Calculated properties

Formula  Space group  Case  Functional  Remark  Result  experiment
ordered InP0.125As0.875  Cm  antimony at the arsenic position (SbAs) (site 4 of 7), 1 in 21  r2SCAN+D3(BJ)-ATM  -  substitution energy 0.49 eV  -
Ni4Pd3Al  Fmmm  -  r2SCAN  doubtful  density of states within about 0.4 eV of the Fermi level 0.833 states/eV per atom  -
InPd4Sb3  Imm2  (100) surface, 8.1 Å film  rMS-RPBEl  -  work function 4.43 eV  -
Hf2Rh2Au  P4/mbm  -  optB88-vdW  doubtful  density of states within about 0.2 eV of the Fermi level 0.767 states/eV per atom  -
Mg2MnCl6  -  oxygen at the chlorine position (OCl) (next to 1 Mg and 2 Mn) in a sheet, 1 in 18  vdW-DF-cx  -  ionization potential 6.20 eV  -
W3MoGe2Si6  C2/m  -  optB88-vdW  -  density of states within about 0.4 eV of the Fermi level 0.153 states/eV per atom  -
Ca2SnTe3  Immm  (100) surface, 8.9 Å film  HISS  -  ionization potential 4.20 eV  -
AgHgSI  P2_12_12_1  tellurium at the iodine position (TeI), 1 in 8  HSE06  -  substitution energy 2.02 eV  -
ordered Ba0.5Sr0.5Au2  P6/mmm  neutral gold vacancy defect (VAu), 24-atom cell  rMS-RPBEl  -  density of states within about 0.4 eV of the Fermi level 0.342 states/eV per atom  -
CaPb(110)  P4/mmm  20.1 Å film  SOGGA  -  density of states within about 0.2 eV of the Fermi level 0.498 states/eV per atom  -
In  P6_3/m  -  PET-OMat-S (machine-learned potential)  -  volume 29.4 Å³ per atom  In (I4/mmm): volume = 26.14 Å³/atom (diffraction)
AuCuZn2(100)  Pmmn  11.0 Å film  r2SCAN+D3(BJ)-ATM  doubtful: it includes the strain energy of another functional's geometry  surface energy 1.22 J/m²  -
MnFe2Ni3(100)  C2/m  3.7 Å film  r2SCAN  -  mean distance to the nearest neighbour 2.331 Å; distance between the film's outermost nuclei 2.458 Å; shortest distance between two atoms 2.280 Å  -
Cs2K4IBr5  Cmmm  -  r2SCAN  -  mean electron mass 0.40 electron masses  -
Sc4Ir2In  R-3m  palladium at the iridium position (PdIr), 1 in 8  r2SCAN+SOC  doubtful: it includes the strain energy of another functional's geometry  substitution energy 0.48 eV  -
NiAuZn6  P4/mmm  neutral Zn vacancy (next to 4 Ni and 8 Zn), 32-atom cell, from the pure elements  PBEsol  -  defect formation energy 0.59 eV  -
CoPdP(100)  P4/nmm  3.6 Å film  r2SCAN+rVV10  doubtful  work function 4.87 eV  -
Nb4Mo  -  film with its surfaces parallel to the (110) planes, about 10 Å thick ({310} on the underlying cubic axes)  HSE06  -  density of states within about 0.2 eV of the Fermi level 0.777 states/eV per atom  -
RuPtP  F-43m  -  PBEsol  -  bulk modulus 262 GPa  -
Ga3Al2P5  Imm2  (100) surface, 3.9 Å film  PBEsol  -  electron affinity 3.81 eV  -
Nb5Ru  P4/mmm  -  PET-OMat-S (machine-learned potential)  without LO-TO splitting  top optical phonon 238 cm⁻¹  -
Pt4AgZn5(110)  P4/mmm  8.0 Å film  r2SCAN  -  surface energy 1.63 J/m²  -
LaCoIn5  P4/mmm  -  r2SCAN  -  lattice constant a 4.635 Å; lattice constant c 7.633 Å  a = 4.639, c = 7.615 Å
CuTiO3  P-1  -  HSEsol  -  calculated widest gap near the Fermi level 3.357 eV; calculated gap between filled and empty levels 3.357 eV; largest spin moment on one atom 0.750 μB  -